Task: estimate the vdW-DF-C09 result for WP (P-6m2).
Answer: calculated band gap 0.00 eV
Experiment gives WP (Pnma) a band gap of 0 eV (a metal, no gap).

Q: What does DFT (PBEsol) give for NbWCo6 (P-6m2)?
A: The lowest optical phonon at the zone centre (negative if imaginary) is 123.6 cm⁻¹, the resistivity from phonons at 300 K (in the basal plane) is 17.21 μΩ cm, the resistivity from phonons at 300 K (along c) is 10.99 μΩ cm, the electron-phonon coupling constant λ is 0.213 and the electrons' mean free path at 300 K is 8.420 nm.

Task: estimate the DFT (PBEsol) result for hexagonal diamond Si.
Answer: longitudinal speed of sound in a polycrystal 8.641 km/s, transverse speed of sound in a polycrystal 5.076 km/s and elastic Debye temperature 616.9 K
As measured, Si (Fd-3m) has a longitudinal speed of sound of 9 km/s (anisotropic), a transverse speed of sound of 5.41 km/s and a Debye temperature of 647 K.

Task: estimate the DFT (LDA) result for calcite CaCO₃ (R3̄c) (+3% uniaxial strain along [0001]) (remark: doubtful).
Answer: mean electron effective mass 1.82 electron masses

Q: What does DFT (PBEsol) give for SrBi₂O₆ (P3̄1m)?
A: The lowest optical phonon at the zone centre (negative if imaginary) is 81.68 cm⁻¹, the mean lattice thermal conductivity at 300 K is 5.054 W/(m K), the lattice thermal conductivity across the c axis at 300 K is 6.005 W/(m K), the lattice thermal conductivity along the c axis at 300 K is 3.152 W/(m K) and the mean lattice thermal conductivity at 300 K with a single isotope of each element is 5.061 W/(m K).

Q: What does DFT (PBEsol) give for WRe (Pm3̄m)?
A: The formation energy is 0.10 eV per atom.

Q: What does DFT (PBEsol) give for zinc-blende AlAs (F-43m)?
A: The volume is 22.9 Å³ per atom.
Experiment gives it a volume of 22.67 Å³/atom (diffraction).

Task: estimate the GW (G0W0 from PBE) result for cubic SrF2 (Fm-3m) (at 10 GPa).
Answer: calculated band gap 10.79 eV

Task: estimate the AM05 result for c-BAs (+1.2% biaxial strain in the (110) plane).
Answer: volume 13.9 Å³ per atom
When unstrained BAs (F-43m) is measured, the volume is 13.63 Å³/atom (diffraction).

Q: What does DFT (PBEsol) give for pyrite-type NiP₂?
A: The lattice constant a is 5.398 Å, the density is 5.095 g/cm³ and the mean distance to the nearest neighbour is 2.210 Å.
Measurements on it find a = 5.471 Å (pyrite, single crystal) and a density of 4.86 g/cm³ (pyrite, 298 K).

Q: What does DFT (LDA) give for NiSi₃P₄ (I4̄2m)?
A: The calculated smallest direct gap is 0.481 eV.

Task: estimate the PET-OMAD-S (machine-learned potential) result for Cu3Au-type Ag₃Au (remark: without LO-TO splitting).
Answer: highest zone-center phonon frequency 169 cm⁻¹

Q: What does GFN1-xTB (tight binding) give for Al3GaP4 (P-43m)?
A: The volume is 21.6 Å³ per atom.

Task: estimate the DFT (LDA) result for K₂PdBr₄ (P4/mmm).
Answer: calculated band gap 0.88 eV
In experiments on K2PdBr4 (P4/mmm), the optical gap is 1.82 eV (single crystal, 8 K, optical absorption).

Task: estimate the DFT (r2SCAN) result for NaTlSe2 (R-3m).
Answer: volume 25.4 Å³ per atom

Q: What does DFT (PBEsol) give for body-centered cubic V (-1% biaxial strain in the (001) plane)?
A: The resistivity times mean free path, ρλ (in the basal plane) is 3.340 10⁻¹⁶ Ω m², the resistivity times mean free path, ρλ (along c) is 3.386 10⁻¹⁶ Ω m², the energy relative to the unstrained cell is 1.852 meV/atom and the mean in-plane stress, positive in tension is -2.660 GPa.

Task: estimate the DFT (PBEsol) result for YAg (Pm3̄m).
Answer: elastic constant C44 38.43 GPa, Poisson's ratio (Hill average) 0.310, longitudinal speed of sound in a polycrystal 4.102 km/s, transverse speed of sound in a polycrystal 2.151 km/s and elastic Debye temperature 251.7 K
When it is measured, the C44 is 37.2 GPa (300 K, experiment quoted from Morris et al. 2004).

Task: estimate the DFT (PBE) result for PbTiSe₃ (P4mm) (remark: doubtful: it includes the strain energy of another functional's geometry).
Answer: formation energy -0.72 eV per atom

Task: estimate the DFT (r2SCAN) result for NbTa₂C₃ (P3̄m1) (on the lattice of HfTa2C3) (remark: doubtful).
Answer: resistivity times mean free path, ρλ (in the basal plane) 7.545 10⁻¹⁶ Ω m²

Q: What does GLLB-SC give for wurtzite AlN (+0.5% biaxial strain in the (10-10) plane)?
A: The calculated band gap is 6.39 eV.
In the lab, unstrained AlN (2H, P63mc) shows a band gap of 6.2 eV (300 K).

Q: What does DFT (PBEsol) give for YMg (Pm3̄m) (on the lattice of YIr)?
A: The mean distance to the nearest neighbour is 2.931 Å and the mean distance from the Mg site to its 8 nearest neighbours is 2.931 Å.

Task: estimate the DFT (PBEsol) result for RhPtAl₂ (P4/mmm).
Answer: lowest optical phonon at the zone centre (negative if imaginary) 104.1 cm⁻¹

Task: estimate the PET-OMat-S (machine-learned potential) result for O3-NaRhO₂ (+3% biaxial strain in the (11-20) plane).
Answer: energy relative to the unstrained cell 13.34 meV/atom and mean in-plane stress, positive in tension 6.146 GPa

Q: What does DFT (PBEsol) give for TiSiC₂ (P3m1) (+0.75% uniaxial strain along [11-20])?
A: The Poisson's ratio (Hill average) is 0.308, the longitudinal speed of sound in a polycrystal is 8.797 km/s, the transverse speed of sound in a polycrystal is 4.635 km/s and the elastic Debye temperature is 683.7 K.

Task: estimate the DFT (PBE) result for zinc blende GaP (at 1.5 GPa).
Answer: hole mass (harmonic mean over directions) 0.219 m_e
Experiment gives GaP (zincblende, F-43m) at ambient pressure a hole mass of 0.5 m_e (300 K).

Q: What does DFT (PBEsol) give for Sc4Ni3PdSb4 (P-43m)?
A: The shear modulus (Hill average) is 65.18 GPa, the Young's modulus (Hill average) is 164.1 GPa, the highest zone-centre vibration of the computed cell is 262.8 cm⁻¹, the energy of mixing from ScNiSb and ScPdSb in the F-43m structure is 8.394 meV/atom, the Poisson's ratio (Hill average) is 0.259 and the longitudinal speed of sound in a polycrystal is 5.380 km/s.

Q: What does DFT (PBEsol) give for TaB (Cmcm)?
A: The density of states within about 0.2 eV of the Fermi level is 0.207 states/eV per atom, the mean Fermi velocity is 6.642 10⁵ m/s, the Drude plasma energy (mean over directions) is 5.166 eV and the resistivity times mean free path, ρλ (mean over directions) is 13.84 10⁻¹⁶ Ω m².

Q: What does SevenNet-l3i5 (machine-learned potential) give for ordered NbZr₀.₅Ti₀.₅N₂ (P4mm)?
A: The volume is 11.0 Å³ per atom.

Task: estimate the HSE06@PBE result for rutile SnO₂ (P4₂/mnm) (+3% biaxial strain in the (001) plane).
Answer: calculated smallest direct gap 2.436 eV
In the lab, SnO2 (P42/mnm) shows a band gap of 3.7 eV (n-type).

Task: estimate the hybrid DFT (HSE06) result for InAl₂As₃ (P3m1) (on the lattice of InAl2Sb3).
Answer: calculated smallest direct gap 0.198 eV

Task: estimate the DFT (r2SCAN) result for NbCu₂Al (Fm3̄m).
Answer: calculated band gap 0.00 eV

Q: What does PET-OMAD-S (machine-learned potential) give for Zn2STe (P-4m2) (remark: without LO-TO splitting)?
A: The highest zone-center phonon frequency is 265 cm⁻¹.